First-principles data

compound & symmetry & system & functional & result & lab value \\
\hline
orthorhombic Y$_{2}$ScInN$_{4}$ & Pmm2 & - & r²SCAN & unit-cell parameter a 3.356 angstrom; cell parameter along the b axis 4.796 angstrom; c-axis length 6.653 angstrom; density ρ 6.103 g/cm³; mean nearest-neighbor separation 2.332 angstrom; shortest Y–neighbor distance in the first coordination shell 2.350 angstrom & - \\
Na2CaHfTe4 & P2/m & - & HSE & unit-cell parameter a 7.613 angstrom; cell parameter along the b axis 4.303 angstrom; c-axis length 7.860 angstrom; density ρ 5.249 g/cm³; mean nearest-neighbor separation 3.021 angstrom; lattice parameter β (conventional cell) 107.8 degrees & - \\
NbNiPt & C2/c & +3% biaxial strain in the (001) plane & r²SCAN & unit-cell parameter a 4.858 angstrom; cell parameter along the b axis 8.431 angstrom; c-axis length 4.687 angstrom; density ρ 12.82 g/cm³; mean nearest-neighbor separation 2.707 angstrom; shortest Pt–neighbor distance in the first coordination shell 2.717 angstrom & - \\
orthorhombic magnesium silicon arsenide & Pna2$_{1}$ & - & r²SCAN & unit-cell parameter a 6.849 angstrom; cell parameter along the b axis 8.309 angstrom; c-axis length 6.607 angstrom; density ρ 3.573 g/cm³; mean nearest-neighbor separation 2.410 angstrom; average distance from Mg to its 4 nearest neighbors 2.618 angstrom & - \\
orthorhombic Al$_{4}$GeHfO$_{10}$ & Amm2 & - & HSE & unit-cell parameter a 9.865 angstrom; cell parameter along the b axis 3.587 angstrom; c-axis length 9.428 angstrom; density ρ 5.166 g/cm³; mean nearest-neighbor separation 1.849 angstrom; shortest Al–neighbor distance in the first coordination shell 1.793 angstrom & - \\
CsCl-type ruthenium aluminide & - & - & r²SCAN & unit-cell parameter a 2.982 angstrom; density ρ 8.017 g/cm³; mean nearest-neighbor separation 2.583 angstrom; shortest Al–neighbor distance in the first coordination shell 2.583 angstrom; longest center-to-vertex distance in the Al coordination polyhedron 2.583 angstrom & a = 2.992 Å (quoted from Fleischer et al.), density = 7.95 g/cm³ (B2) \\
tetragonal CrRh$_{4}$CuGa$_{2}$ & P4/mmm & pressurized to 5 GPa & r²SCAN & unit-cell parameter a 4.173 angstrom; c-axis length 5.963 angstrom; density ρ 10.66 g/cm³; mean nearest-neighbor separation 2.564 angstrom; shortest Cu–neighbor distance in the first coordination shell 2.566 angstrom; longest center-to-vertex distance in the Cu coordination polyhedron 2.566 angstrom & - \\
trigonal InGa$_{5}$P$_{3}$Sb$_{3}$ & P3m1 & pressurized to 1 GPa & r²SCAN & unit-cell parameter a 4.104 angstrom; c-axis length 20.53 angstrom; density ρ 5.111 g/cm³; mean nearest-neighbor separation 2.480 angstrom; shortest Sb–neighbor distance in the first coordination shell 2.567 angstrom; longest center-to-vertex distance in the Sb coordination polyhedron 2.705 angstrom & - \\